Computed values

- monoclinic sodium ferrite (space group No. 7), Co incorporated on the Fe sublattice, site fraction 1/8: DD-RSH-CAM calculated largest energy gap near the Fermi level 5.321 eV, calculated HOMO-LUMO gap 5.321 eV, total spin magnetic moment of the cell 1 μ_B, largest single-site spin moment (m_max) 4.178 μ_B
- monoclinic Sb3ScSe3Te3 (space group No. 8), Bi incorporated on the Sb sublattice (site 2 of 3), site fraction 1/9: HSE06+D3(BJ) calculated largest energy gap near the Fermi level 0.483 eV, calculated HOMO-LUMO gap 0.483 eV
- Ag2HgGeSe2Te2 (space group C2): HSE06 calculated largest energy gap near the Fermi level 0.445 eV, calculated HOMO-LUMO gap 0.445 eV
- monoclinic Ag2BaSe2SiTe2 (space group No. 5): HSE06 calculated largest energy gap near the Fermi level 1.054 eV, calculated HOMO-LUMO gap 1.054 eV
- Rb2AgBr3 (space group Pnma), Pb substituting for Ag, 1 in 8: HSE06 calculated largest energy gap near the Fermi level 2.597 eV, calculated HOMO-LUMO gap 1.357 eV, total spin magnetic moment of the cell 1 μ_B, largest single-site spin moment (m_max) 0.348 μ_B
- rhombohedral Ni2O6SbSc (space group No. 146): HSE06 calculated largest energy gap near the Fermi level 4.411 eV, calculated HOMO-LUMO gap 4.411 eV, largest single-site spin moment (m_max) 1.699 μ_B; vs observed: ordered moment = 1.72 μB (for Ni, 4 K, neutron powder diffraction)
- LiLa2FeO6 (space group R-3), Ti substituting for Li, 1 in 4: PBEsol (remark: not the ground state; doubtful) calculated largest energy gap near the Fermi level 0.630 eV
- trigonal Cd4HgSe6Zn (space group No. 156), Ag incorporated on the Cd sublattice (site 3 of 4), site fraction 1/16: HSE06 (remark: doubtful: a missing or small moment may come from starting with too little spin, or none) calculated largest energy gap near the Fermi level 0.935 eV, calculated HOMO-LUMO gap 0.000 eV, total spin magnetic moment of the cell 0.000 μ_B, largest single-site spin moment (m_max) 0.000 μ_B
- TiSi2C3 (space group P3m1), neutral Si-on-C antisite (next to 4 Si), 54-atom cell: HSE06 calculated largest energy gap near the Fermi level 1.218 eV, calculated HOMO-LUMO gap 1.218 eV
- trigonal Ga8S3Se5 (space group No. 156), Si incorporated on the Ga sublattice (site 3 of 8), dopant: Si, 12.5%: r²SCAN (remark: doubtful) calculated largest energy gap near the Fermi level 0.637 eV
- ZrVSi2O7 (space group C2): RS-DDH calculated largest energy gap near the Fermi level 3.325 eV, calculated HOMO-LUMO gap 3.325 eV, largest single-site spin moment (m_max) 2.660 μ_B
- NaLiZnO2 (space group P3m1): evGW0@r2SCAN calculated largest energy gap near the Fermi level 3.777 eV, calculated HOMO-LUMO gap 3.777 eV
- cubic C6Cs2N6OsZn (space group No. 225), Ir incorporated on the Os sublattice, site fraction 1/4: r²SCAN calculated largest energy gap near the Fermi level 4.555 eV, calculated HOMO-LUMO gap 0.000 eV
- orthorhombic Al4AsP2Sb (space group No. 38), Se incorporated on the As sublattice, site fraction 1/6: r2SCAN+rVV10 calculated largest energy gap near the Fermi level 0.560 eV, calculated HOMO-LUMO gap 0.000 eV
- CsGaS3 (space group P21/c), Sn substituting for Ga, 1 in 8: HSE06 calculated largest energy gap near the Fermi level 1.226 eV, calculated HOMO-LUMO gap 1.108 eV, total spin magnetic moment of the cell 1 μ_B, largest single-site spin moment (m_max) 0.170 μ_B; vs observed: CsGaS3 (P21/c): optical gap = 2.78 eV (at an unstated temperature, by diffuse reflectance spectroscopy, on a powder)
- orthorhombic AlN2Sc (space group No. 26), neutral Al vacancy, supercell size: 32 atoms: HSE06 calculated largest energy gap near the Fermi level 1.413 eV, calculated HOMO-LUMO gap 1.407 eV, total spin magnetic moment of the cell 1 μ_B, largest single-site spin moment (m_max) 0.279 μ_B